First-principles data

CuLiPd$_2$ [Fm$\bar{3}$m, cubic] was studied in DFT (PBE) (remark: doubtful: differences from other cells or methods may come from unequal k-meshes, smearings or other settings; without LO-TO splitting), where its highest zone-center phonon frequency equals 375 cm-1.
Experiment gives unstrained BaO3Ti (tetragonal perovskite, P4mm) a highest zone-centre phonon of 520 cm⁻¹ (powder, 300 K, Raman spectroscopy). Within DFT (r2SCAN), cubic perovskite BaO$_3$Ti (uniaxial strain ∥ [110]: +1%) (remark: without LO-TO splitting) is found to have a highest zone-center phonon frequency of 472 cm-1.
Within MACE-MPA-0 (machine-learned potential), AlKO$_6$TaY [P4mm, tetragonal] (remark: without LO-TO splitting) is found to have a highest zone-center phonon frequency of 779 cm-1.
ZnMnO3 [I4/mcm] was studied in PET-OMat-S (machine-learned potential) (remark: without LO-TO splitting), where its highest zone-center phonon frequency equals 795 cm-1.